First-principles data

Formula  Space group  Case  Theory  Remark  Highest-frequency Γ mode without LO–TO splitting [cm^-1]  lab value
luzonite (Cu3AsS4)  -  -  DFT-PBEsol  without LO-TO splitting  329  -
CdPbTeO6  P312  -  DFT-r2SCAN  without LO-TO splitting  669  -
zirconium(IV) molybdate  P-3m1  -  PET-OMAD-S+D3(BJ) (machine-learned potential)  without LO-TO splitting  997  -
ordered AlP0.5As0.5  P3m1  ε_biax = +2.4% in the (0001) plane  DFT-r2SCAN  without LO-TO splitting  410  -
rock-salt zirconium(III) nitride  -  -  DFT-HSE06  without LO-TO splitting  506  -
Ag2In intermetallic  Cmcm  +1.5% (001) biaxial strain, out-of-plane dimension fixed  DFT-HSE06  without LO-TO splitting  146  -
zinc diphosphide  P6_3/mmc  same cell size and shape as HgP2  DFT (LDA)  without LO-TO splitting  500  -
cadmium mercury selenide (Cd2HgSe3)  Imm2  -  DFT-PBEsol  without LO-TO splitting  191  -
copper thallium selenide (CuTlSe2)  I-42d  same cell size and shape as CuInSe2  PET-OMat-S (machine-learned potential)  without LO-TO splitting  207  -
ordered Al0.5Sc0.5N  C2/m  ε_biax = +3% in the (100) plane  DFT-PBEsol  without LO-TO splitting  716  -
carbon dioxide  R-3c  -  PET-OMAD-S+D3(BJ) (machine-learned potential)  without LO-TO splitting  2380  CO2 (alpha-CO2 (cubic), Pa-3): highest zone-centre phonon = 2344 cm⁻¹ (film, 65 K, infrared transmission spectroscopy)
Mg5Co  P4/mmm  -  MACE-MPA-0 (machine-learned potential)  doubtful: it relaxed to a cell whose proportions differ from the given one's by over 8%; without LO-TO splitting  259  -
yttrium ruthenium oxide (YRuO3)  Pnma  -  MACE-MPA-0 (machine-learned potential)  without LO-TO splitting  512  -
rubidium sodium iridium chloride (Rb2NaIrCl6)  I4/m  -  PET-MAD-S 1.6 (machine-learned potential)  without LO-TO splitting  349  -
ordered Ga0.625Al0.375Sb0.5As0.5  Amm2  -  DFT-r2SCAN  without LO-TO splitting  348  -
Sc2Ru3Ga intermetallic  Cmmm  -  HSE12s  without LO-TO splitting  277  -
MgHgZnSe3  P3m1  -2% biaxial strain in the (11-20) plane  DFT-HSE06  without LO-TO splitting  304  -
LaPd4Zn intermetallic  Cmmm  ε_biax = -1.5% in the (100) plane  DFT-HSE06  without LO-TO splitting  253  -
B2NP  P-4m2  ε_biax = +3% in the (110) plane  DFT-PBEsol  without LO-TO splitting  932  -
Eu2O2Se  P-3m1  -2% uniaxial strain along [11-20]  DFT-PBEsol  without LO-TO splitting  395  -
Mg2Y2HgAu3  I4mm  -  PET-MAD-S 1.6 (machine-learned potential)  without LO-TO splitting  224  -
ordered Ga0.4Sc0.4Al0.2N  R3m  under an applied pressure of 9 GPa  DFT-r2SCAN  without LO-TO splitting  765  -
BTe  P-3m1  -  r²SCAN+D3(BJ)  without LO-TO splitting  1000  -
ordered Ta0.5Nb0.5Al3  P4/mmm  -  DFT-PBEsol  without LO-TO splitting  346  -
barium strontium oxide (Ba2SrO3)  P-3m1  -  DFT-PBEsol  without LO-TO splitting  406  -
Cd3Zn3S2Se4  Cm  -  DFT-r2SCAN  without LO-TO splitting  300  -
iron aluminum hydride (FeAlH6)  R-3  -  HSE03  without LO-TO splitting  2075  -
BaAu2Sn2  I4/mmm  on the lattice of BaAu2Ga2  DFT-PBEsol  without LO-TO splitting  191  -
HgGe2Sn2Te5  Imm2  -  DFT-PBEsol  without LO-TO splitting  135  -
Ba3P2Se8  R-3m  -  SevenNet-0 (machine-learned potential)  without LO-TO splitting  333  -
Mg4LaCd intermetallic  P4/mmm  -  DFT-HSE06  without LO-TO splitting  221  -
SnPbCl2I2  P-1  -  r²SCAN+rVV10  without LO-TO splitting  217  -